First-principles data

At the DFT-PBEsol level, AgPt2SbO4 [Immm] shows a density of 10.89 g/cm³, a mean distance to the nearest neighbour of 2.015 Å, a lattice constant a of 3.698 Å, a lattice constant b of 4.377 Å, a lattice constant c of 12.89 Å and a mean distance from the Sb site to its 8 nearest neighbours of 2.394 Å.
At the PET-OMat-S (machine-learned potential) level, InGaAlP3 [Imm2] shows a volume of 23 Å³/atom.
At the DFT-PBEsol level, AgCrO2 [C2/m] shows a volume of 12 Å³/atom. Experiment gives AgCrO2 (R-3m) a volume of 11.90 Å³/atom (diffraction).
According to DFT-PBEsol, MoAl3 [I4/mmm] has a lattice constant a of 3.775 Å, a lattice constant c of 8.317 Å, a density of 4.955 g/cm³ and a mean distance to the nearest neighbour of 2.670 Å.
At the LAK level, VPtSe4 [P2/m] (remark: doubtful: it includes the strain energy of another functional's geometry) shows a formation energy of -0.5 eV/atom.
According to DFT-PBEsol, Mo2Nb2CN3 [I4/mmm] (at 10 GPa) has a density of states within about 0.2 eV of the Fermi level of 0.534 states/eV per atom.
According to DFT-PBEsol, In3GaAs4 [Amm2] has a bulk modulus of 58 GPa.
According to DFT-PBEsol, HfTi2NiSi4 [Pm] (-0.5% uniaxial strain along [001]) has a lattice constant a of 4.963 Å, a lattice constant b of 3.828 Å, a lattice constant c of 6.187 Å, a density of 6.416 g/cm³, a mean distance to the nearest neighbour of 2.453 Å and a shortest distance from Si to its first shell of neighbours of 2.273 Å.